Computed values

Ca6K2La3Sr (I4mm) by DFT-HSE06 → computed band gap 0.00 eV
CdPbSe4Sn2 (P2/m), +1.6% biaxial strain parallel to (001), zero out-of-plane strain by HISS → computed band gap 0.00 eV
InPd2Pt (P4/mmm) by DFT-HSE06 → computed band gap 0.00 eV
Ga2NSb (Pmc21), at a pressure of 2 GPa by HSEsol+SOC → computed band gap 0.00 eV
BaBiHgRb (F-43m) by DFT-HSE06 → computed band gap 1.06 eV
Bi2La5LuO6 (Cm) by DFT-HSE06 → computed band gap 0.87 eV
CdS4SeZn4 (I-4m2) by DFT (LDA) → computed band gap 1.46 eV
AlInN2 (P3m1), -0.5% isotropic strain within the (11-20) plane by evGW0@r2SCAN → computed band gap 2.19 eV [lab value: Al0.5In0.5N (alloy, wurtzite, P63mc): optical gap = 2.56 eV (film, sputtered on sapphire, degenerate n-type 10^20-10^21 cm-3, Burstein-Moss shifted)]
CdCl6Na2Pb (R3), uniaxial strain ∥ [1-100]: +1.5% by GW (G0W0@HSE06) → computed band gap 5.88 eV
AlLu2Si2 (Immm) by DFT-HSE06 → computed band gap 0.00 eV
TiSi2-type Ge2Ti by DFT-HSE06 → computed band gap 0.00 eV [lab value: band gap = 0 eV (metallic, no gap)]
PdPt2S4SeTe (P1) by HSE06+D3(BJ) → computed band gap 0.00 eV
RhSc2AlS6 (R-3) by PBEsol+DMFT → computed band gap 0.84 eV
Hf3PbO8 (Immm) by DFT-HSE06 → computed band gap 3.09 eV
O2RbSc (P63/mmc), at a pressure of 3 GPa by LDA (VWN) → computed band gap 3.35 eV
In3Ni2 (Immm) by DFT (LDA) → computed band gap 0.00 eV
HfPdRh2 (P4/mmm) by DFT-HSE06 → computed band gap 0.00 eV
CrLaSi2 (Cmcm) by HSE12s (remark: not the ground state) → computed band gap 0.00 eV
delafossite ScCuO2 (R-3m), +1.5% biaxial strain in the (11-20) plane, other dimensions held by r2SCAN0 → computed band gap 4.62 eV [lab value: unstrained ScCuO2 (3-layer polytype, R-3m): optical gap = 3.88 eV (powder, UV-vis absorption spectra)]
D03 Fe3Ge, +2.4% axial strain along [111] at fixed cross-section by DFT-HSE06 → computed band gap 0.00 eV
Ti2Mo2Pt (I4/mmm) by DFT-PBEsol → computed band gap 0.00 eV
AgTaTe3 (Cmcm) by DFT-HSE06 → computed band gap 0.00 eV
HgRb2Te (Fm-3m) by DFT-r2SCAN → computed band gap 2.34 eV
Cr5Cu (P2/m) by HSE12 → computed band gap 0.00 eV
AlAsC2Mo4 (P-6m2) by DFT (LDA) → computed band gap 0.00 eV
CoPdZn10 (C2/m) by HISS → computed band gap 0.00 eV
Br2ClK3 (P-3m1), at a pressure of 0.5 GPa by DFT-HSE06 → computed band gap 5.80 eV
Ba2CaH6 (P-3m1) by DD-PBE0 → computed band gap 3.69 eV
Sr2CuInO3S (P4/nmm), +1.6% biaxial strain in the (001) plane by DSH → computed band gap 2.95 eV [lab value: unstrained Sr2CuInO3S (P4/nmm): band gap = 2.29 eV (powder, diffuse reflectance)]
Al5BiP3Sb (R3m), [1-100], [0001] shear strain component = +3.6% by HISS (remark: doubtful) → computed band gap 0.43 eV
TiNbNi2Zn2 (P-3m1) by DFT-HSE06 → computed band gap 0.00 eV
NaAcSeTe (R3m) by optB88-vdW → computed band gap 1.94 eV